Computed values

With PBE, we obtain for AlYO3 [P3m1] a computed direct gap Eg,dir of 2.885 eV.
With HSE06, we obtain for 1T-SnSe2 [P-3m1, no. 164] a computed direct gap Eg,dir of 1.383 eV. Measurements on SnSe2 (P-3m1) find a smallest direct gap of 1.97 eV (CdI2 type, single crystal, 77 K, allowed direct transitions, optical absorption edge).
Calculations on trigonal BeZn3S4 [P3m1, no. 156] ((11-20) in-plane biaxial strain of -2%) with PBE0@PBE yield a computed direct gap Eg,dir of 4.674 eV.
Calculations on trigonal AlAsO4 [P3_121, no. 152] with HSE06@PBE yield a computed direct gap Eg,dir of 5.964 eV.
With rVV10, we obtain for monoclinic ZrI4 [P2/c, no. 13] a computed direct gap Eg,dir of 1.720 eV.
With GLLB-SC, we obtain for tetragonal CaTiO3 (+2.4% biaxial (001) strain at constant perpendicular cell length) a computed direct gap Eg,dir of 4.189 eV. Experiment gives unstrained CaTiO3 (orthorhombic perovskite, Pnma) a smallest direct gap of 3.5 eV (Gamma-Gamma, approximate).
With HSE06@PBE, we obtain for wurtzite CdS (shear strain of +6.75% between the [0001] and [1-100] directions) a computed direct gap Eg,dir of 2.015 eV. When unstrained CdS (P63mc) is measured, the band gap is 2.4 eV (bulk).
With PBEsol0, we obtain for CdHg2ZnS4 [Cm] (+4.5% shear strain between [010] and [100]) a computed direct gap Eg,dir of 1.812 eV.
With PBE, we obtain for Ga2AlN3 [P3m1] (+1.5% biaxial strain in the (0001) plane, other dimensions held) a computed direct gap Eg,dir of 2.042 eV. When Ga2AlN3 (alloy, P63mc) is measured, the band gap is 4.09 eV (film, photoluminescence peak).
Calculations on tetragonal Sr2PbTiO6 [P4mm, no. 99] with PBE0 yield a computed direct gap Eg,dir of 3.219 eV.
With GW (G₀W₀@PBE), we obtain for monoclinic Ga4TeSe2S [Cm, no. 8] ((001) in-plane biaxial strain of +2.4%) a computed direct gap Eg,dir of 1.296 eV.
Calculations on an isolated sheet of Sb2S3 (uniaxial strain εxx = +1.2%, x ∥ shortest lattice vector) with HSE06@PBE yield a computed direct gap Eg,dir of 1.379 eV.
With GW (G₀W₀@PBE), we obtain for cubic BaZrO3 (initialized in Pm-3m symmetry) a computed direct gap Eg,dir of 4.852 eV. When it is measured, the smallest direct gap is 5.3 eV (cubic perovskite, Gamma-Gamma).
With revPBE, we obtain for tetragonal NaNbO3 [P4/mbm] a computed direct gap Eg,dir of 1.936 eV. When NaNbO3 (Pbcm) is measured, the smallest direct gap is 4.45 eV (295 K, spectroscopic ellipsometry).
Calculations on monoclinic SiGe [Cm, no. 8] ((001) in-plane biaxial strain of +2%) with HSE06 yield a computed direct gap Eg,dir of 1.014 eV.
With LDA, we obtain for an isolated sheet of ScTeCl a computed direct gap Eg,dir of 2.036 eV.
Calculations on a sheet of GeSe with HSEsol yield a computed direct gap Eg,dir of 1.224 eV.
With GW (G₀W₀@PBE), we obtain for cubic ZrPtSi [F-43m, no. 216] a computed direct gap Eg,dir of 2.423 eV.
With r²SCAN0, we obtain for Ba2LaNbO6 [Fm-3m] a computed direct gap Eg,dir of 5.542 eV.
With HSE03, we obtain for an isolated sheet of GaSbSTe2 a computed direct gap Eg,dir of 1.072 eV.
With r2SCAN, we obtain for cubic AlN [F-43m, no. 216] (uniaxial strain ∥ [001]: -2%) a computed direct gap Eg,dir of 4.820 eV. When AlN (F-43m) is measured, the smallest direct gap is 5.93 eV (film, spectroscopic ellipsometry).
With HSE06, we obtain for cubic Pb2HfTiO6 [Fm-3m, no. 225] ((001) in-plane biaxial strain of -2.25%) (remark: doubtful: the step to a band edge, which was taken from another method's bands, may not hold here) a computed direct gap Eg,dir of 3.841 eV.
With HSE06@PBE, we obtain for tetragonal SiSe2 [I-42d, no. 122] a computed direct gap Eg,dir of 3.463 eV.
Calculations on tetragonal TiO2 [P4_2/mnm, no. 136] (in the GeO2 lattice) with GW (G₀W₀@PBE) yield a computed direct gap Eg,dir of 3.482 eV. As measured, unstrained TiO2 (rutile, P42/mnm) has a smallest direct gap of 3.2 eV.
With LDA, we obtain for GaAl4P4As [R3m] a computed direct gap Eg,dir of 1.696 eV.
With HSE06@PBE, we obtain for monoclinic Ga3AlP3As [Cm, no. 8] ((010) in-plane biaxial strain of +1.5%) a computed direct gap Eg,dir of 2.169 eV.
Calculations on trigonal Cd6SSe5 [P3m1, no. 156] with AM05 yield a computed direct gap Eg,dir of 0.793 eV.
Calculations on Al3P2Sb [P3m1] with HSE06 yield a computed direct gap Eg,dir of 1.355 eV.
Calculations on orthorhombic HfZr3O8 [Amm2, no. 38] (uniaxial strain ∥ [001]: -4.5%) with PBE yield a computed direct gap Eg,dir of 3.702 eV.
Calculations on Cd4SSeTe2 [Pm] (+0.5% uniaxial strain along [010]) with HSE06 yield a computed direct gap Eg,dir of 0.680 eV.
With HSE06@PBE, we obtain for SnGeSeTe [R3m] (+1.12% shear strain between [0001] and [1-100]) a computed direct gap Eg,dir of 0.605 eV.
With HSE06, we obtain for cubic ZnSO4 [F-43m, no. 216] a computed direct gap Eg,dir of 6.471 eV.